tetragonal CdHgTe₂ [P4/mmm, no. 123], uniaxial [001] strain of -0.75% / PET-OMat-S (machine-learned potential) / volume: 28.8 Å³/atom
CuAu-I ordered InGaAs₂ [P-4m2, no. 115], uniaxial [110] strain of +1.5% / DFT (PBE) / volume: 26.8 Å³/atom
PtPdSi2 [Pmc21], +1.2% biaxial strain in the (010) plane / DFT (PBE) / volume: 15.4 Å³/atom
tetragonal Ti₃Ta₂Rh₄Cu [P4mm, no. 99] / DFT (PBEsol) / volume: 14.7 Å³/atom
tetragonal AgBiO₂ [P4mm, no. 99], P = 4.5 GPa / DFT (r2SCAN) / volume: 14.4 Å³/atom
monoclinic V₂TaNbO₈ [C2/m, no. 12] / DFT-LDA / volume: 10.6 Å³/atom
Lu6Fe7Cu16 [Fm-3m] / DFT (PBE) / volume: 14.9 Å³/atom
trigonal Ge₂Ga₂Se₅ [P-3m1, no. 164] / DFT-LDA / volume: 21.4 Å³/atom
rhombohedral GaAlO₃ [R3, no. 146] / DFT (r2SCAN) / volume: 9.5 Å³/atom
monoclinic W₃Mo₂ [C2/m, no. 12], biaxial ε∥ = -1%, (010) plane / PET-OMAD-S (machine-learned potential) / volume: 15.4 Å³/atom
rhombohedral Ti₂CSi [R-3m, no. 166], biaxial ε∥ = +1.5%, (10-10) plane / RPBE / volume: 13.7 Å³/atom
hexagonal Ga₂SeS [P6₃mc, no. 186], biaxial ε∥ = -1%, (0001) plane / PBE+D3(BJ) / volume: 22.6 Å³/atom
L12 Ni₃Fe [Pm-3m, no. 221], biaxial ε∥ = -1.2%, (001) plane / CHGNet 0.3.0 (machine-learned potential) / volume: 10.9 Å³/atom; vs experimental value: unstrained Ni3Fe (Pm-3m): volume = 11.14 Å³/atom (diffraction)
monoclinic PdNi₃Ge₂Si₂ [Pm, no. 6], biaxial ε∥ = -1.5%, (001) plane / PET-OMat-S (machine-learned potential) / volume: 13.5 Å³/atom
monoclinic BaNi₂As₂ [C2/m, no. 12], biaxial ε∥ = -1.2%, (001) plane / DFT (PBEsol) / volume: 19.2 Å³/atom
Zn2Al3 [C2/m] / MACE-MPA-0 (machine-learned potential) / volume: 16.1 Å³/atom
BaHgO2 [R-3m] / AM05 / volume: 24.3 Å³/atom; vs experimental value: BaHgO2 (P6322): volume = 20.59 Å³/atom (diffraction)
orthorhombic BiTaO₄ [Cmmm, no. 65] / SevenNet-l3i5 (machine-learned potential) / volume: 14.5 Å³/atom; vs experimental value: BiTaO4 (Pnna): volume = 13.72 Å³/atom (diffraction)
orthorhombic W₂S₃Se [Pmm2, no. 25], uniaxial [001] strain of +1% / PET-OMAD-S+D3(BJ) (machine-learned potential) / volume: 17.2 Å³/atom
monoclinic CsH₂PO₄ [P2₁/m, no. 11] / DFT (r2SCAN) / volume: 14.5 Å³/atom; vs experimental value: volume = 14.67 Å³/atom (diffraction)
cubic K₃LiO₂ [Pn-3m, no. 224], P = 4 GPa / DFT (r2SCAN) / volume: 17.6 Å³/atom
monoclinic W₄SeS₇ [Cm, no. 8], biaxial ε∥ = -2%, (100) plane / PBE+D3(BJ) / volume: 17.1 Å³/atom
monoclinic Au₂Al₂Se₃Te [C2, no. 5] / PET-MAD-S 1.6+D3(BJ) (machine-learned potential) / volume: 24.9 Å³/atom
cubic Rb₂TeCl₆ [Fm-3m, no. 225] / DFT (PBEsol) / volume: 29.8 Å³/atom; vs experimental value: volume = 29.66 Å³/atom (diffraction)
D022 TaAl₃ [I4/mmm, no. 139] / vdW-DF-C09 / volume: 15.8 Å³/atom; vs experimental value: volume = 15.75 Å³/atom (293 K, diffraction)
AlBN2 [Pmm2], at 3 GPa / rev-vdW-DF2 / volume: 10.9 Å³/atom
orthorhombic Cd₃PBi [Cmme, no. 67], P = 2 GPa / DFT (PBEsol) / volume: 24.8 Å³/atom
tetragonal ZrTiN₂ [P4/mmm, no. 123], biaxial ε∥ = +0.75%, (100) plane / DFT (PBE) / volume: 11.1 Å³/atom
hexagonal AlN [P-6m2, no. 187] / MACE-MPA-0 (machine-learned potential) / volume: 9.1 Å³/atom; vs experimental value: AlN (P63mc): volume = 10.43 Å³/atom (diffraction)
orthorhombic Fe₃IrPt₃Ni₅ [Pmmm, no. 47] / MACE-MPA-0 (machine-learned potential) / volume: 12.9 Å³/atom
hexagonal WSiC₂ [P6₃mc, no. 186], biaxial ε∥ = -2%, (11-20) plane / PET-OMat-S (machine-learned potential) / volume: 11.5 Å³/atom
FeCoPtNi [Pmmm], -1.6% biaxial strain in the (010) plane / PET-OMat-S (machine-learned potential) / volume: 12.2 Å³/atom